Computed values

| crystal | symmetry | functional | remark | net magnetization [μB/atom] | lab value |
|---|---|---|---|---|---|
| Zr3Al | Pm-3m | r²SCANh | - | 0.00 | - |
| Ca2CuO3 (calcium copper oxide) | Immm, orthorhombic | DFT (LDA) | in its own antiferromagnetic order | 0.00 | - |
| cubic Fe3O4 | - | optB86b-vdW | - | 0.57 | saturation moment per atom = 0.6 μB (0 K) |
| AlB2-type VB2 | P6/mmm, hexagonal | B3LYP | - | 0.00 | - |
| Cu2Sb-type Mn2Sb | - | DFT (LDA) | in its own antiferromagnetic order | 0.00 | saturation moment per atom = 0.627 μB (0 K, absolute saturation) |
| Sr2CuO2Br2 | I4/mmm | BLYP | it relaxed far from the starting structure | 0.00 | - |
| L12 TaRh3 | Pm-3m | rev-vdW-DF2 | - | 0.00 | - |
| tetragonal V5Si3 | - | r²SCAN0 | - | 0.00 | - |
| red bronze KMo3O9 | C2/m | BEEF-vdW | - | 0.00 | - |
| YbAs (ytterbium arsenide) | Fm-3m, cubic | vdW-DF3-opt2 | - | 0.00 | - |
| CeRu2Si2 (cerium ruthenium silicide) | I4/mmm, tetragonal | BLYP | - | 0.17 | - |
| LiCa3OsO6 (lithium calcium osmium oxide) | R-3c, rhombohedral | BLYP | in its own antiferromagnetic order | 0.00 | - |
| Co2Si (cobalt silicide) | Pnma, orthorhombic | r²SCAN0 | - | 0.06 | - |
| L10 PtFe | - | DFT (PBE) | - | 1.64 | net moment = 1.7 μB/atom |
| cubic V4GaS8 | - | rVV10 | - | 0.08 | saturation moment per atom = 0.062 μB |
| CsCl-type RhHf | - | r²SCANh | - | 0.17 | - |
| Ga5Gd3O12 garnet | - | PBE+D3 | in its own antiferromagnetic order | 0.00 | - |
| Mn3Si (manganese silicide) | Fm-3m, cubic | vdW-DF-cx | in its own antiferromagnetic order | 0.00 | - |
| NiSO4 | Cmcm, orthorhombic | DFT (PBE) | in its own antiferromagnetic order | 0.00 | - |
| C15 Co2Hf | Fd-3m, cubic | DFT (LDA) | - | 0.00 | - |
| NaYbS2 (sodium ytterbium sulfide) | R-3m, rhombohedral | AM05 | in its own antiferromagnetic order | 0.00 | saturation moment per atom = 0.4 μB (in a saturating field, in the basal plane, high-field magnetization) |
| Mn3B4 (manganese boride) | Immm, orthorhombic | PBE+D3 | - | 0.29 | - |
| B2 RuZr | - | PBE0 | - | 0.00 | - |
| CeRhAs (cerium rhodium arsenide) | Pnma, orthorhombic | PBE+D3 | - | 0.00 | - |